{"compound": "Au2P2Se3S", "space_group": "P1", "method": "vdW-DF-cx", "mean atomic volume [Å³ per atom]": 22}
{"compound": "anti-ReO3-type Na3N", "method": "rev-vdW-DF2", "mean atomic volume [Å³ per atom]": 27, "measured": "volume 26.37 Å³/atom (293 K, diffraction)"}
{"compound": "Cs4Zn2SnSi", "space_group": "#38", "method": "SevenNet-l3i5 (machine-learned potential)", "remark": "doubtful: it relaxed to a cell whose proportions differ from the given one's by over 8%", "mean atomic volume [Å³ per atom]": 42}
{"compound": "pyrite-type MgO2", "method": "SCAN", "mean atomic volume [Å³ per atom]": 9}
{"compound": "LaRh3Al2", "space_group": "#191", "method": "DFT-PBEsol", "mean atomic volume [Å³ per atom]": 17}
{"compound": "La2Au4Zn2GaSn", "space_group": "#21", "method": "optB88-vdW", "mean atomic volume [Å³ per atom]": 22}
{"compound": "HfZrMoRh", "space_group": "P4mm", "system": "at 9 GPa", "method": "DFT-HSE06", "mean atomic volume [Å³ per atom]": 17}
{"compound": "AgSc2AsSe2", "space_group": "#119", "method": "vdW-DF-C09", "mean atomic volume [Å³ per atom]": 27}
{"compound": "YSc2InN4", "space_group": "#47", "system": "under biaxial strain of +0.75% in the (010) plane", "method": "TM", "mean atomic volume [Å³ per atom]": 13}
{"compound": "TaNi2Al", "space_group": "Fm-3m", "method": "vdW-DF3-opt1", "mean atomic volume [Å³ per atom]": 13}
{"compound": "SrAg2GaSi", "space_group": "C2", "method": "DFT-PBEsol", "remark": "doubtful: it relaxed to a cell whose proportions differ from the given one's by over 8%", "mean atomic volume [Å³ per atom]": 21}
{"compound": "CdHgSSe", "space_group": "#25", "method": "Stillinger-Weber (force field)", "mean atomic volume [Å³ per atom]": 26}
{"compound": "CaYIr2", "space_group": "#123", "method": "SG4", "mean atomic volume [Å³ per atom]": 19}
{"compound": "CuCdZn5Se7", "space_group": "#160", "method": "PET-OMat-S (machine-learned potential)", "mean atomic volume [Å³ per atom]": 24}
{"compound": "Mo2Rh", "space_group": "#139", "method": "r²SCAN+SOC", "mean atomic volume [Å³ per atom]": 15}
{"compound": "In2CO", "space_group": "#122", "method": "DFT-PBEsol", "mean atomic volume [Å³ per atom]": 16}
{"compound": "CdZn2Se3", "space_group": "Imm2", "system": "at 1 GPa", "method": "DFT-PBEsol", "mean atomic volume [Å³ per atom]": 24}
{"compound": "Rb4Pd2As3P", "space_group": "#6", "method": "DFT-r2SCAN", "mean atomic volume [Å³ per atom]": 30}
{"compound": "GaWO4F", "space_group": "#129", "method": "DFT-PBEsol", "mean atomic volume [Å³ per atom]": 13}
{"compound": "Cs4Cd2Se3S", "space_group": "#8", "method": "DFT-HSE06", "mean atomic volume [Å³ per atom]": 38}
{"compound": "Ta2AlCo5", "space_group": "#21", "system": "-1.2% strain applied along the [100] axis", "method": "DFT-PBEsol", "mean atomic volume [Å³ per atom]": 12}
{"compound": "Cu2AuIn", "space_group": "#123", "method": "DFT-PBEsol", "mean atomic volume [Å³ per atom]": 15}
{"compound": "chalcopyrite CuGaS2", "space_group": "I-42d", "method": "DFT-HSE06", "mean atomic volume [Å³ per atom]": 19, "measured": "volume 18.75 Å³/atom (diffraction)"}
{"compound": "TaNb2C2", "space_group": "#166", "method": "DFT-r2SCAN", "mean atomic volume [Å³ per atom]": 13}
{"compound": "NiAlP", "space_group": "F-43m", "method": "r²SCAN-L", "mean atomic volume [Å³ per atom]": 13}
{"compound": "FePdPt2", "space_group": "#123", "system": "+1.5% strain applied along the [110] axis", "method": "PET-OMat-S (machine-learned potential)", "mean atomic volume [Å³ per atom]": 15}
{"compound": "half-Heusler HfPdSn", "system": "under biaxial strain of +1.2% in the (111) plane", "method": "DFT-r2SCAN", "mean atomic volume [Å³ per atom]": 21, "measured": "unstrained HfPdSn (F-43m): volume 20.83 Å³/atom (diffraction)"}
{"compound": "In2Ga2P3As", "space_group": "#35", "method": "r²SCAN+SOC", "mean atomic volume [Å³ per atom]": 24}
{"compound": "geikielite (MgTiO3)", "space_group": "R-3", "system": "+2% biaxial strain in the (11-20) plane", "method": "DFT-r2SCAN", "mean atomic volume [Å³ per atom]": 11, "measured": "unstrained MgTiO3 (R-3): volume 10.25 Å³/atom (diffraction)"}
{"compound": "LaYGaAl", "space_group": "Amm2", "method": "DFT (LDA)", "mean atomic volume [Å³ per atom]": 25}
{"compound": "Pt2CuSi", "space_group": "#123", "method": "DFT-r2SCAN", "mean atomic volume [Å³ per atom]": 14}
{"compound": "SiC2N4", "space_group": "#224", "method": "DFT (LDA)", "mean atomic volume [Å³ per atom]": 21}